DFT results

compound & space group & system & method & remark & result & measured \\
\hline
CrTiCO & Cm, No. 8 & - & r2SCAN meta-GGA & - & calculated VBM–CBM gap 0.00 eV & - \\
ordered LaTa0.5Nb0.5O4 & P2, No. 3 & -1% uniaxial strain parallel to [001] & DFT (PBEsol) & - & electron effective mass 2.24 m0 & - \\
2H-carborundum & - & -1% uniaxial strain parallel to [1-100] & DFT (PBE) & without LO-TO splitting & highest phonon wavenumber at q = 0 (without LO–TO splitting) 819 cm^-1 & unstrained SiC (3C (zinc blende), F-43m): highest zone-centre phonon 797.5 cm⁻¹ (292 K, FTIR reflectance) \\
magnesium germanium nitride & P3m1, No. 156 & fixed MgSiN2 cell & DFT (PBE) & - & modulus of rigidity (Hill average) 72.87 GPa; Hill Young's modulus E_H 195.1 GPa; C11 329.2 GPa; C12 156.3 GPa; C13 117.4 GPa & - \\
monoclinic dirubidium molybdate & - & +2.25% uniaxial strain parallel to [100] & PBEsol0 & - & calculated E_g^dir 6.767 eV & - \\
ordered In0.5Ga0.5N & R-3m, No. 166 & pressure: 8 GPa & DFT (PBEsol) & - & V/N 10.6 Å³ per atom & - \\
CuYS2 & Pnma, No. 62 & fixed CuSbS2 cell & DFT-LDA & - & calculated VBM–CBM gap 0.78 eV & - \\
TlFeF4 & C2/c & - & PBE+U & - & magnetic moment per atom 0.00 μB/atom & - \\
nickeline (nickel monoarsenide) & - & biaxially strained by -1% in the (0001) plane & MACE-MPA-0 (machine-learned potential) & - & lowest optical-branch frequency at the BZ center (negative for an imaginary mode) 101.1 cm^-1 & - \\
YBiSc8Ga2N12 & C2/m, No. 12 & - & DFT (PBEsol) & - & V/N 11.6 Å³ per atom & - \\
ordered Si0.5Sn0.5 & P3m1, No. 156 & biaxially strained by -1.5% in the (0001) plane & DFT (PBEsol) & doubtful: the gap is so narrow that the bands may be inverted & direction-averaged hole mass m_h (harmonic mean) 0.119 m0 & - \\
W2Ag & P-3m1, No. 164 & - & MACE-MPA-0 (machine-learned potential) & - & heat of formation 0.55 eV per atom & - \\
Ag2CuSn & P2_1/m, No. 11 & - & DFT (PBE) & doubtful: the k-mesh, or the interpolation on it, may be too coarse & density of states N(E) averaged over approximately E_F ± 0.2 eV 0.262 states/eV per atom & - \\
bismuth(I) bromide & C2/m, No. 12 & - & PET-OMAD-S+D3(BJ) (machine-learned potential) & - & V/N 31.3 Å³ per atom & - \\
TaVN & P4/nmm & - & r2SCAN meta-GGA & - & density of states N(E) averaged over approximately E_F ± 0.2 eV 0.460 states/eV per atom & - \\
Na2MnFeF6 & C2/m, No. 12 & - & DFT (PBE) & not the ground state & θ_D^el 331.9 K & - \\